ZrAu2Al in #225 | EAM (force field) | mean atomic volume: 19.4 A^3/atom
HgBrI in #36, at 2 GPa | HSE06+D3 | computed bandgap energy: 2.85 eV; vs measured: HgBrI (alloy, Cmc21) at ambient pressure: band gap 2.7 eV (approximate absorption edge from UV-vis diffuse reflectance)
C6H14N4O6 in #14, +1.5% biaxial strain in the (100) plane | rVV10 | strain energy: 0.304 meV atom⁻¹ | average in-plane stress (tensile positive): 0.339 GPa
WMo2Ni in R-3m | vdW-DF-cx | N(E) within ~0.2 eV of E_F: 0.941 states/eV per atom | ⟨v_F⟩: 4.263 10⁵ m/s